Calculated properties

At the PET-OMat-S (machine-learned potential) level, nickeline (NiAs) in No. 194 (under 2.5 GPa pressure) shows a V/N of 14 Å³ per atom. In the lab, NiAs (P63/mmc) at ambient pressure shows a volume of 14.07 Å³/atom (diffraction).
According to DFT (LDA), CrN in I4/mmm (remark: doubtful) has a N(E) within ~0.4 eV of E_F of 0.800 states/eV per atom.
At the DFT-PBEsol level, MnCu3 in No. 65 (remark: not the ground state) shows a magnetic moment of 0.9 μB per atom.
According to WC, L12 Ni3Fe has a V/N of 11 Å³ per atom. As measured, it has a volume of 11.14 Å³/atom (diffraction).
According to LAK, AgCuAl2 in No. 8 has a N(E) within ~0.2 eV of E_F of 0.307 states/eV per atom and an average Fermi velocity of 9.731 10⁵ m/s.
According to DFT (LDA), CrMoN2 in P-3m1 (-1.2% biaxial strain in the (0001) plane) (remark: doubtful) has a N(E) within ~0.2 eV of E_F of 0.622 states/eV per atom, an average Fermi velocity of 4.745 10⁵ m/s, an E(ε) − E(0) of 5.901 meV per atom and a half-trace of the in-plane stress tensor (compression negative) of -9.497 GPa.
At the PBE0 level, YCuTe2 in No. 156 (+2.4% biaxial strain parallel to (10-10)) shows a theoretical band gap E_g of 1.7 eV. Measurements on unstrained YCuTe2 (low-temperature trigonal, P-3m1) find a band gap of 0.6 eV (ceramic).
According to DFT (LDA), ordered Ge0.5Si0.5S2 in No. 82 has a V/N of 21 Å³ per atom.
At the PET-OMat-S (machine-learned potential) level, GaBP2 in No. 156 (remark: without LO-TO splitting) shows a maximum zone-center phonon frequency (no LO-TO splitting) of 684 cm^-1.
According to DFT-PBEsol, Al3As2Sb in No. 156 has a min. optical phonon freq. at Γ (imag. as negative) of 50.51 cm^-1.
According to SevenNet-0 (machine-learned potential), Nb2S5 in I4/mmm has a shear modulus (VRH average) of 20.24 GPa, a Young's modulus E in the Hill approximation of 55.20 GPa, a c11 of 118.9 GPa, a c12 of 81.10 GPa, a c13 of 52.21 GPa and a c33 of 62.47 GPa.
At the SCAN level, Au3Pd4Sn2 in No. 164 shows a theoretical band gap E_g of 0.0 eV.